DFT results

monoclinic ordered Zr<sub>0.8</sub>Ti<sub>0.2</sub>C (C2/m), (100)-oriented surface, 14.2 Å thick layer; DFT-r2SCAN; electron work function: 3.43 eV
eskolaite (chromium(III) oxide), Cu<sub>i</sub><sup>×</sup> defect, chromium-rich, 40 atoms/cell; DFT-PBEsol; formation energy: 4.50 eV
cubic ordered Zn<sub>0.25</sub>Cd<sub>0.75</sub>O (Pm-3m); DFT-PBEsol; density: 7.836 g/cm3; ⟨d<sub>NN</sub>⟩: 2.312 Å; lattice constant a: 4.624 Å; mean Cd–neighbor distance (6 nearest neighbors): 2.312 Å; mean Zn–neighbor distance (6 nearest neighbors): 2.312 Å
orthorhombic AuCoFe<sub>2</sub> (Pmmm), (110)-oriented surface, 8.7 Å thick layer; DFT (LDA) (remark: doubtful: it includes the strain energy of another functional's geometry); surface formation energy: 2.08 J/m^2
cubic LaZn<sub>2</sub> (Fd-3m), H<sub>i</sub><sup>×</sup> defect, supercell of 24 atoms; DFT-PBEsol; N(E) within ~0.4 eV of E<sub>F</sub>: 0.600 states/eV per atom
Fe (Fm-3m), (001) surface, 20.5 Å film; DFT-PBEsol (remark: doubtful); electron work function: 5.06 eV; vs experiment: Fe (Im-3m): work function = 4.67 eV ((001) face)
tetragonal NiPd<sub>2</sub>IrGe<sub>2</sub> (P-4m2), (001)-oriented surface, 6.4 Å thick layer; optB88-vdW (remark: doubtful: it includes the strain energy of another functional's geometry); surface formation energy: 1.34 J/m^2
Sn<sub>3</sub>PbO<sub>4</sub>, Cu<sub>Pb</sub> defect in a sheet, 1 of 4 replaced; revPBE+D3 (remark: doubtful); EA: 3.43 eV
rutile (titania), (001)-oriented surface, 4.4 Å thick layer; rigid-ion Morse (force field); surface formation energy: 2.40 J/m^2; vs experiment: TiO2 (rutile, P42/mnm): mean surface energy = 2.2 J/m² (anhydrous surface)
monoclinic ZrHf<sub>2</sub>Se<sub>4</sub>Te<sub>2</sub> (C2/m), nanosheet, 2 ML; r²SCAN+rVV10; electron work function: 5.08 eV
monoclinic ordered AlP<sub>0.8</sub>As<sub>0.2</sub> (Cm), V<sub>P</sub><sup>×</sup> defect (site 1 of 2), 30-atom cell, chemical potentials of the pure elements; PET-OMat-S (machine-learned potential); formation energy: 3.91 eV
orthorhombic MoTa<sub>2</sub>Si<sub>6</sub> (C222), (001)-oriented surface, 13.1 Å thick layer; DFT-PBEsol; electron work function: 4.01 eV
PtS (P42/mmc), (101) surface, 12.2 Å film; RPBE (remark: doubtful: it includes the strain energy of another functional's geometry); surface formation energy: 0.61 J/m^2
monoclinic Ca<sub>15</sub>SrBa<sub>2</sub> (C2/m); DFT-PBE; average volume per atom: 44.9 Å³ per atom
InTe (R3m), sheet, 3 layers; HSE06@PBE (remark: doubtful); EA: 3.94 eV
GeSSe, nanosheet; DFT-r2SCAN (remark: doubtful); EA: 5.87 eV
corundum-type gallium(III) oxide, (0001)-oriented surface, 9.0 Å thick layer; DFT-r2SCAN; ionization potential (IP): 7.03 eV
ZrTi3O8 (C2/m); SCAN; calculated energy band gap: 2.23 eV
tetragonal BaO2 (I4/mmm), (001) surface, 10.1 Å film; HSE06@PBE; EA: 1.62 eV
orthorhombic titanium monosilicide (Cmmm), (100)-oriented surface, 5.5 Å thick layer; DFT (LDA); N(E) within ~0.2 eV of E<sub>F</sub>: 0.967 states/eV per atom
cubic Al<sub>4</sub>RuNi<sub>3</sub> (Im-3m); PET-OMat-S (machine-learned potential); bulk modulus K: 171 GPa
orthorhombic AlBN<sub>2</sub> (Pmc2<sub>1</sub>), (010)-oriented surface, 15.0 Å thick layer; DFT-PBEsol; surface formation energy: 2.92 J/m^2
BeF2 (P6222), Sb substituting for Be, 1 in 9; DFT-PBEsol (remark: doubtful); highest spin moment of any atom: 0.170 μB
Ge3C (P-6m2), (11-20) surface, 9.1 Å film; DFT-r2SCAN (remark: doubtful: it includes the strain energy of another functional's geometry); surface formation energy: 0.00 J/m^2